Simulation summary

Task: estimate the rev-vdW-DF2 result for the niobium arsenide NbAs2 [C2/m].
Answer: formation energy -0.53 eV per atom

Q: What does PBEsol give for Cs2TiCl6 [Fm-3m]?
A: The computed band gap is 2.23 eV.
In the lab, Cs2TiCl6 (Fm-3m) shows an optical gap of 2.54 eV (film, optical absorption onset).

Task: estimate the PBE result for RuMoCSi [P3m1].
Answer: density of states within about 0.2 eV of the Fermi level 0.978 states/eV per atom and mean Fermi velocity 2.253 10⁵ m/s

Task: estimate the PBEsol result for ZrTaCu2 [P-6m2].
Answer: formation energy 0.24 eV per atom

Task: estimate the WC result for cubic Mg2Si (ε_[001] = +1.5%, uniaxial).
Answer: energy relative to the unstrained cell 1.718 meV/atom and uniaxial stress, positive in tension 1.689 GPa

Task: estimate the PET-OMat-S (machine-learned potential) result for the Co-Pt-Ir-Al compound CoPtIrAl3 [P4mm].
Answer: bulk modulus 190 GPa

Q: What does B3LYP give for the yttrium scandium gallium nitride YScGaN3 [P3m1] (at the lattice parameters of YScInN3)?
A: The computed smallest direct gap is 3.428 eV.

Task: estimate the PET-MAD-S 1.6 (machine-learned potential) result for fluorite-type LaH2 [Fm-3m] (-0.5% biaxial strain in the (001) plane) (remark: without LO-TO splitting).
Answer: highest zone-center phonon 952 cm⁻¹

Q: What does GW (G0W0@PBE) give for c-BAs (ε_biax = +1.6% in the (111) plane, all other strains zero)?
A: The computed smallest direct gap is 3.908 eV.
Experiment gives unstrained BAs (zinc blende, F-43m) a smallest direct gap of 4.12 eV (300 K, spectroscopic ellipsometry).

Task: estimate the PBE0@PBE result for the zinc telluride ZnTe (at a pressure of 0.5 GPa).
Answer: computed smallest direct gap 2.969 eV
When ZnTe (F-43m) at ambient pressure is measured, the band gap is 2.26 eV (298 K).

Task: estimate the PBEsol result for hcp Zn [P6_3/mmc].
Answer: resistivity times mean free path, ρλ (along c) 7.317 10⁻¹⁶ Ω m²

Task: estimate the PBEsol result for α-LiBi.
Answer: lowest optical phonon at the zone centre (negative if imaginary) 172.4 cm⁻¹

Q: What does PBEsol give for A15 V3Ge [Pm-3n]?
A: The formation energy is -0.39 eV per atom.
When it is measured, the formation enthalpy is -141.2 kJ/mol (cubic, 298 K).

Task: estimate the PBEsol result for the titanium niobium carbide TiNbC2 [P-3m1].
Answer: elastic Debye temperature 754.8 K

Task: estimate the vdW-DF result for the Sr-Tl compound SrTl [Pm-3m].
Answer: density of states within about 0.2 eV of the Fermi level 0.607 states/eV per atom and mean Fermi velocity 7.789 10⁵ m/s

Task: estimate the r2SCAN result for rhombohedral perovskite LaAlO3 (at a pressure of 9 GPa).
Answer: change in volume -4.006 %

Task: estimate the PET-OMat-S (machine-learned potential) result for NbMoCN [P3m1].
Answer: shear modulus (Hill average) 167.9 GPa, Young's modulus (Hill average) 425.5 GPa, elastic constant C11 473.0 GPa, elastic constant C12 181.2 GPa, elastic constant C13 209.0 GPa and elastic constant C33 622.7 GPa

Q: What does revPBE give for hcp Ag [P63/mmc]?
A: The lowest optical phonon at the zone centre (negative if imaginary) is 72.28 cm⁻¹.

Q: What does WC give for the Ta-Ru-Ga compound TaRu2Ga [Fm-3m] (at the lattice parameters of TaNi2Ga)?
A: The density of states within about 0.2 eV of the Fermi level is 0.049 states/eV per atom.

Task: estimate the LDA result for AgAl3 [Cmmm] (on the lattice of CuAl3) (remark: doubtful).
Answer: mean Fermi velocity 10.09 10⁵ m/s

Task: estimate the MACE-MPA-0 (machine-learned potential) result for RhNiAl2 [P4/mmm] (remark: without LO-TO splitting).
Answer: highest zone-center phonon 367 cm⁻¹

Task: estimate the r2SCAN result for Al3BN2P2 [P-4m2].
Answer: volume 12.8 Å³ per atom

Q: What does MACE-MPA-0+D3(BJ) (machine-learned potential) give for delafossite CuRhO2 [R-3m] (+0.8% biaxial strain parallel to (0001))?
A: The volume is 12.0 Å³ per atom.
In experiments on unstrained CuRhO2 (R-3m), the volume is 11.71 Å³/atom (diffraction).

Task: estimate the revPBE result for L12 NbRh3.
Answer: density of states within about 0.2 eV of the Fermi level 0.618 states/eV per atom, mean Fermi velocity 4.955 10⁵ m/s, shear modulus (Hill average) 142.6 GPa, Young's modulus (Hill average) 359.0 GPa, elastic constant C11 387.1 GPa and elastic constant C12 177.8 GPa